Calculated properties

Calculations on CdHgZn$_{2}$S$_{4}$ (P3m1) with r2SCAN meta-GGA yield a heat of formation of -0.7 eV atom⁻¹.
Calculations on ferroelectric orthorhombic HfO$_{2}$ with PET-OMAD-S+D3(BJ) (machine-learned potential) yield a cell volume per atom of 11 Å^3/atom. Experiment gives HfO2 (P21/c) a volume of 11.53 Å³/atom (diffraction).
Calculations on WNbMoAl (P4mm) with r2SCAN meta-GGA yield a ρ of 10.26 g/cm^3, a mean distance to the closest neighbouring atom of 2.755 angstrom, an a of 3.323 angstrom, a c of 5.861 angstrom and an average distance from the W site to its 14 nearest neighbors of 2.938 angstrom.
With r2SCAN meta-GGA, we obtain for NaLi$_{4}$NBr$_{2}$ (R$\bar{3}$m) a hole conductivity effective mass (directional harmonic mean) of 1.147 m_0.
With r2SCAN+rVV10, we obtain for GeS (R$\bar{3}$m) (remark: without LO-TO splitting) a top zone-centre optical mode of 347 cm-1.
With HSE06 hybrid DFT, we obtain for PdAuNi2Sn8 (I4/mmm) a cell volume per atom of 22 Å^3/atom.
Calculations on Mn$_{2}$CoGe (F$\bar{4}$3m) with rSCAN (remark: doubtful: the run may have ended in a false, metastable or unconverged electronic or spin state) yield a net magnetic moment μ of 2.2 μB/atom. Measurements on it find a saturation moment per atom of 0.7475 μB (polycrystal, 5 K, SQUID).
With DFT (PBEsol), we obtain for Fr$_{4}$Na$_{4}$Te$_{3}$Se (I4mm) a cell volume per atom of 39 Å^3/atom.
With r2SCAN meta-GGA, we obtain for SrBiAsO$_{6}$ (P312) (-1.2% biaxial strain in the (0001) plane) an E$_{strain}$ of 3.735 meV atom⁻¹ and an average in-plane normal stress (+ tensile, − compressive) of -3.536 GPa.
Calculations on MgHgS2 (I41/amd) with r2SCAN meta-GGA yield a calculated energy band gap of 0.0 eV.
Calculations on CdN$_{6}$ (C2) with DFT (PBEsol) yield a softest optical mode frequency at q = 0 (negative if unstable) of 50.50 cm-1, a mean clamped-ion dielectric constant of 3.469 and a long-wavelength index of refraction (isotropic average) of 1.863.
With DFT (PBEsol), we obtain for CuHg$_{2}$AlTe$_{4}$ (I$\bar{4}$2m) a heat of formation of -0.2 eV atom⁻¹.
With DFT-LDA, we obtain for NaBaTi2O6 (P4/mmm) a density of states within about 0.2 eV of the Fermi energy of 0.510 states/eV per atom.
Calculations on YLuPBiO$_{8}$ (I$\bar{4}$m2) with HISS yield a calculated energy band gap of 3.8 eV.
With DFT (PBEsol), we obtain for InGa$_{3}$Al$_{2}$N$_{6}$ (P3m1) a hole conductivity effective mass (directional harmonic mean) of 0.632 m_0, a VRH shear modulus G of 95.04 GPa, a polycrystalline Young's modulus (Hill) of 242.4 GPa, an elastic modulus C$_{11}$ of 316.6 GPa and an elastic modulus C$_{12}$ of 120.1 GPa.
Calculations on Sn2Ge9C (P3m1) with N12 yield a density of states within about 0.4 eV of the Fermi energy of 0.134 states/eV per atom.